Computed values

compound; space group; system; theory; remark; volume per atom [Å³ per atom]; expt.
tetragonal Fe1 Pd6 Pt1; P4/mmm; -; EAM (force field); -; 14.3; -
orthorhombic C2 Hf1 Nb1; Imma; -; MACE-MPA-0 (machine-learned potential); -; 11.9; -
orthorhombic Mo3 Re1 S8; Pmm2; ε_biax = -2% in the (010) plane; GFN1-xTB (tight binding); doubtful: it relaxed to a cell whose proportions differ from the given one's by over 8%; 17.1; -
Heusler LiAg2In; Fm-3m; -; DFT (PBEsol); -; 17.2; volume = 17.72 Å³/atom (diffraction)
rhombohedral C2 Si3; R3m; -; GFN1-xTB (tight binding); doubtful: it relaxed to a cell whose proportions differ from the given one's by over 8%; 13.6; -
cubic In1 Na3; Fm-3m; -; DFT-LDA; -; 26.7; -
Hg2SeTe; P3m1; -; DFT (r2SCAN); -; 32.7; -
rock salt scandium monosulphide; Fm-3m; -; r2SCAN+rVV10; -; 17.6; volume = 17.23 Å³/atom (diffraction)
hexagonal close-packed technetium; -; uniaxial strain ∥ [1-100]: +2.4%; DFT (r2SCAN); -; 14.4; unstrained Tc (P63/mmc): volume = 14.30 Å³/atom (diffraction)
tetragonal O6 Ru1 Sr2 Zr1; I4/m; at a pressure of 1.5 GPa; DFT (PBEsol); -; 12.7; -
NbVO5; Cm; -; DFT (r2SCAN); -; 13.1; -
rhombohedral Ag2 Cl6 Re1; R-3; ε_biax = -2.4% in the (0001) plane; rev-vdW-DF2; -; 22.2; unstrained Ag2 Cl6 Re1 (R-3): volume = 23.19 Å³/atom (293 K, diffraction)